* stannite-type silver zinc tin sulfide: r2SCAN+rVV10 crystallographic density D_x 4.86 g/cc, formation energy ΔE_cp relative to the most competing phases 27 meV per atom, E_coh per atom 3.44 eV/atom; vs expt.: Ag2ZnSnS4 (pirquitasite, I-4): density 4.822 g/cm³ (X-ray density, natural mineral)
* PtTl2 (space group #140): PBEsol with the coupling to phonons electronic heat capacity coefficient γ_el 4.29 mJ/(mol K²)
* Li3Ca4RhN4 (space group Pm): r2SCAN volume 14.3 Å3/atom
* PdBe3 (space group #139): a learned potential, which relaxed it where DFT didn't MLIP-relaxed volume 9.70 Å3/atom, ΔE_f (MLIP-only relaxation) -0.329 eV/atom, energy above the convex hull after relaxation with a machine-learned potential alone 71 meV per atom
* GaF3 (gallium fluoride) (space group #167), temperature: 300: Boltzmann equation in PET-MAD, on a structure that the potential relaxed and DFT didn't relative coherence contribution to the lattice thermal conductivity at 300 K (BTE, machine-learned potential) 4 %, fractional four-phonon scattering rate Γ_4/Γ_tot of heat-carrying phonons at 300 K from the Boltzmann transport equation (BTE) using an ML interatomic potential 8 %, phonon MFP at 50% of cumulative κ_L at 300 K from the Boltzmann transport equation with an MLIP 21.3 nm
* alpha-BaZr(PO4)2 (space group C2/m): DD-r2SCANH with spin-orbit coupling E_g^dir − E_g (DD-r2SCANH) 0.05 eV
* Pb2GeS4 (space group P21/c): r2SCAN+rVV10 (remark: without LO-TO splitting) highest Γ-point phonon frequency 413 1/cm
* Ti2InC MAX phase: r2SCAN volume 15.0 Å3/atom
* hexagonal sodium phosphide (space group #194): r2SCAN volume 23.2 Å3/atom; vs expt.: volume 23.32 Å³/atom (165 K, diffraction)
* PdPtAl2 (space group #225): PBEsol with the coupling to phonons electronic heat capacity coefficient γ_el 4.98 mJ/(mol K²)
* La3GaO (space group #221): r2SCAN E_form -1.52 eV/atom
* Pt4ZnAlSi (space group #123): a learned potential, on a structure that the potential relaxed and DFT didn't volume after relaxation with a machine-learning interatomic potential instead of DFT 14.50 Å3/atom, formation energy from a machine-learning potential on its own relaxed structure without DFT relaxation -0.737 eV/atom, ΔE_MLIP vs. competing phases (MLIP-relaxed, not DFT-relaxed) 34 meV per atom
* ScNbP2 (space group P63/mmc): r2SCAN crystallographic density D_x 4.83 g/cc, formation energy ΔE_cp relative to the most competing phases 99 meV per atom, E_coh per atom 5.61 eV/atom, electronic density of states at the Fermi level N(E_F) 0.10 per eV per atom
* NaLiF2 (space group P3m1): HSE06 theoretical direct band gap 8.56 eV
* Mg2Hg (space group #62): r2SCAN flat-surface absorptance averaged over the solar spectrum 21 %, quasi-static Q_LSPR (−ε_1/ε_2) at 250 nm 3.18, reflectance (250 nm) 80 %, visible light transmission (VLT) at 10 nm film thickness 16 %, difference in reflectivity between polarization directions at a wavelength of 250 nm 3 points
* Tl2ScInCl6 (space group #225): r2SCAN electron effective mass 1.17 m_e
* Ba2TiSnO6 (space group #225): HSE06 theoretical direct band gap 4.63 eV, crystallographic density D_x 6.72 g/cc, formation energy ΔE_cp relative to the most competing phases -2 meV per atom
* CuAuI2 (space group #122): r2SCAN+rVV10 magnetization M 0.00 μ_B/atom
* Ca3Y(BO3)3 (space group #38): r2SCAN volume 12.1 Å3/atom
* CaScReH6 (space group #216): PBEsol, at 300 K with vibrations mean atomic volume at T = 300 K from the PBEsol functional with lattice vibrations 9.45 Å3/atom
* RbSb2 (space group #12): r2SCAN+rVV10 magnetization M 0.00 μ_B/atom
* tetragonal potassium azide (space group #140), temperature: 300, bands: hse06, carriers: holes, doping: 19: perturbation theory (r2SCAN) AMSET input high-frequency relative permittivity 2.5
* InOI (space group Pmmn): r2SCAN electron DOS mass 0.23 m_e, lightest principal electron mass 0.20 m_e, effective electron mass m_n* in the direction of largest mass 0.29 m_e, energy of the next band above the CBM at the same k-point, relative to the CBM 2.23 eV, hole DOS mass 3.57 m_e, hole effective mass in the lightest direction 0.39 m_e
* PbBr2 (lead bromide) (space group #164): r2SCAN lightest principal electron mass 0.34 m_e, effective electron mass m_n* in the direction of largest mass 1.34 m_e, electron DOS mass 0.51 m_e, energy of the next band above the CBM at the same k-point, relative to the CBM 1.57 eV, minimum energy separation to the next conduction band for states near the CBM 1.47 eV, hole effective mass in the lightest direction 0.94 m_e
* V14OsSb (space group Pm-3m): r2SCAN volume 13.7 Å3/atom
* RbCaI3 (space group Pnma): r2SCAN+rVV10 theoretical direct band gap 3.88 eV
* NbCl5 (niobium pentachloride) (space group #12): HSE06 theoretical direct band gap 3.32 eV
* Mg4ScPS4 (space group #84): r2SCAN electron effective mass 1.00 m_e
* Ca2NiTiO6 (space group #12): r2SCAN (remark: without LO-TO splitting) highest Γ-point phonon frequency 792 1/cm
* AcGaSiH (space group #156): r2SCAN E_form -0.54 eV/atom
* antifluorite dicalcium stannide: r2SCAN magnetization M 0.00 μ_B/atom
* Cu3TaPdTe4 (space group Cm): r2SCAN E_form -0.27 eV/atom